With PET-OMAD-S (machine-learned potential), we obtain for zircon-type YVO4 a V/N of 13.1 Å^3/atom. When it is measured, the volume is 13.28 Å³/atom (diffraction).

With DFT (LDA), we obtain for GaP (-0.5% (001) biaxial strain) a V/N of 19.8 Å^3/atom. When unstrained GaP (F-43m) is measured, the volume is 20.24 Å³/atom (diffraction).

Calculations on SnSiO4 (I-4, no. 82) with DFT (LDA) yield a V/N of 17.1 Å^3/atom.

With DFT-PBEsol, we obtain for TaZrC2 (P-6m2) a V/N of 12.2 Å^3/atom.

With MACE-MPA-0 (machine-learned potential), we obtain for HfZrN2 (P4/mmm, no. 123) a V/N of 11.9 Å^3/atom.

Calculations on TaWSi4 (Cmmm) with DFT-r2SCAN yield a V/N of 13.9 Å^3/atom.

With r2SCAN+rVV10, we obtain for hcp Cd a V/N of 21.5 Å^3/atom. As measured, Cd (P63/mmc) has a volume of 21.59 Å³/atom (diffraction).

With DFT-r2SCAN, we obtain for zincblende BAs (-2.4% (111) biaxial strain) a V/N of 13.1 Å^3/atom. Measurements on unstrained BAs (F-43m) find a volume of 13.63 Å³/atom (diffraction).